Al6 Fe6 Ho1 (Immm, orthorhombic); DFT (PBE); average volume per atom 14 Å3/atom
SrCaSi (Pnma), +2% biaxial strain in the (001) plane; DFT (r2SCAN); average volume per atom 31 Å3/atom [experiment: unstrained SrCaSi (Pnma): volume 30.63 Å³/atom (diffraction)]
C1 Si7 (P4̄3m, cubic); DFT (PBEsol); average volume per atom 17 Å3/atom
Al2 As3 Ga1 (Cmcm, orthorhombic), at 6 GPa; PET-MAD-S 1.6 (machine-learned potential) (remark: doubtful: it relaxed to a cell whose proportions differ from the given one's by over 8%); average volume per atom 21 Å3/atom
anticotunnite Rb₂S; DFT (PBEsol); average volume per atom 34 Å3/atom [experiment: Rb2S (Fm-3m): volume 37.31 Å³/atom (diffraction)]
ordered In₀.₇₅Ga₀.₂₅N (P3m1, trigonal), +0.5% biaxial strain parallel to (0001); PET-OMat-S (machine-learned potential); average volume per atom 15 Å3/atom
SrCaO2 (Pnma); DFT (PBEsol); average volume per atom 15 Å3/atom
delafossite AgCoO2 (R-3m); DFT (PBE); average volume per atom 11 Å3/atom
Ag2 Cu5 Mn3 (P4/mmm, tetragonal), -0.8% biaxial strain parallel to (001); MACE-MPA-0 (machine-learned potential); average volume per atom 14 Å3/atom
Ga2 Mg1 S2 Se2 (C2, monoclinic); DFT (PBE); average volume per atom 25 Å3/atom
In5Al2N7 (C2), +0.8% biaxial strain in the (001) plane; DFT (PBEsol); average volume per atom 14 Å3/atom
Mg2GeSiO6 (R3); DFT (LDA); average volume per atom 9 Å3/atom
Cd1 Pb1 Te2 (P4/mmm, tetragonal); PET-OMAD-S (machine-learned potential); average volume per atom 30 Å3/atom
Hg1 N2 Si1 (P3m1, trigonal); DFT (r2SCAN); average volume per atom 12 Å3/atom
As2 Cr1 Ni1 Se6 (C2, monoclinic), at 8 GPa; rev-vdW-DF2; average volume per atom 19 Å3/atom
Ti3PtSi4 (Pm), -4.5% uniaxial strain along [001]; DFT (r2SCAN); average volume per atom 15 Å3/atom